DFT results

Compound; Space group; Case; Functional; Remark; Result; experiment
Y5Ge4; Cmce; -; r2SCAN; -; average formation energy E_f for a vacancy set 1.58 eV; -
CsCl-type ZrOs; -; -; r2SCAN; -; average volume per atom 17.5 Å^3/atom; volume 17.37 Å³/atom (diffraction)
Ga3Ge2As3; I213; -; r2SCAN+rVV10; -; net magnetic moment μ 0.00 μ_B/atom; -
La48Ni15N; Cm; -; r2SCAN; the magnetic order is undecided; "largest site-resolved magnetic moment 0.14 Bohr magnetons; Js 0.00 T; abs((N_↑ − N_↓)/(N_↑ + N_↓)) at EF 0.00 %"; -
Co2(SeO3)(TeO3); R-3; -; r2SCAN+U+rVV10; -; mass per unit volume 5.07 g/cm^3; -
PdAuRe2N4; Pmma; rich: N; r2SCAN; -; "surface energy of the easiest face's energetically favored termination at the upper limit of the N chemical potential 2.12 J/m2; electron work function for the energetically most favorable surface orientation and termination in the nitrogen-rich limit 5.34 eV"; -
Li3TaSe4; P-43m; -; HSE06; -; theoretical band gap Eg 3.47 eV; -
LaO(NO3); Pcca; -; r2SCAN; -; net magnetic moment μ 0.00 μ_B/atom; -